Simulation summary

We ran PBE on LaNi2Ge2 (I4/mmm) and found that its atomic volume is 17.6 Å³/atom.
When ordered Ba0.5Sr0.5O2 (Pmmn) (periodic 2/2 multilayer) is calculated with r²SCAN, the atomic volume is 15.2 Å³/atom.
We ran PBEsol on ZnSiS3 (Cc) and found that its atomic volume is 20.3 Å³/atom.
We ran PBE on CoRh (P4/nmm) (4 + 4 superlattice) and found that its atomic volume is 12.6 Å³/atom.
When PdIr (P-6m2) (periodic 1/1 multilayer) is calculated with PBE, the atomic volume is 14.9 Å³/atom.
We ran SevenNet-0 (machine-learned potential) on Fe2CoPt3Rh2 (Pmm2) and found that its atomic volume is 13.8 Å³/atom.
We ran r²SCAN on rock salt CdS and found that its atomic volume is 20.3 Å³/atom. In experiments on CdS (F-43m), the volume is 24.81 Å³/atom (diffraction).
When cubic CsPbCl3 is calculated with PET-OMat-S (machine-learned potential), the atomic volume is 37.7 Å³/atom. In the lab, CsPbCl3 (Pm-3m) shows a volume of 35.22 Å³/atom (diffraction).
We ran PET-OMAD-S (machine-learned potential) on InSn (P4/mmm) (periodic 3/3 multilayer) and found that its atomic volume is 26.0 Å³/atom.
We ran PBEsol on HgPbMg2Se4 (P3m1) (periodic 2/2 multilayer) and found that its atomic volume is 29.6 Å³/atom.
When diamond-cubic Ge is calculated with PET-OMat-S (machine-learned potential), the atomic volume is 24.0 Å³/atom. When it is measured, the volume is 22.63 Å³/atom (diffraction).
When Th2P2SeS (P2_1/m) (periodic 2/2 multilayer) is calculated with MACE-MPA-0 (machine-learned potential), the atomic volume is 22.1 Å³/atom.
We ran PET-OMat-S (machine-learned potential) on MoWN2 (P-3m1) (3 + 3 superlattice) and found that its atomic volume is 10.1 Å³/atom.
We ran SevenNet-0 (machine-learned potential) on TaNbAsP (Pmm2) (periodic 4/4 multilayer) and found that its atomic volume is 17.0 Å³/atom.
We ran PBEsol on ordered InP0.5As0.5 (P-4m2) and found that its atomic volume is 26.7 Å³/atom.
We ran LDA on Y2MnNiO6 (P-3m1) (periodic 2/2 multilayer) and found that its atomic volume is 11.6 Å³/atom.
When TaWMo2As2P2 (Pm) (periodic 1/1 multilayer) is calculated with SevenNet-l3i5 (machine-learned potential), the atomic volume is 15.9 Å³/atom.
When LaScLu2O6 (P3m1) (2 + 2 superlattice) is calculated with PBE, the atomic volume is 13.3 Å³/atom.
We ran LAK on SiGe (Pmma) (2 + 2 superlattice) and found that its atomic volume is 22.1 Å³/atom.
We ran rigid-ion Morse (force field) on BaSrZrSnO6 (P4/mmm) (2 + 2 superlattice) and found that its atomic volume is 14.2 Å³/atom.
We ran PBEsol on InGaAsP (P-4m2) (periodic 2/2 multilayer) and found that its atomic volume is 24.3 Å³/atom.
When LaBiTe2F2 (P3m1) (periodic 2/2 multilayer) is calculated with PET-MAD-S 1.6 (machine-learned potential), the atomic volume is 27.5 Å³/atom.
We ran LDA on Zn4P2IBr (P3m1) (periodic 2/2 multilayer) and found that its atomic volume is 22.7 Å³/atom.
We ran vdW-DF-cx on Hf4CN3 (C2/m) and found that its atomic volume is 11.8 Å³/atom.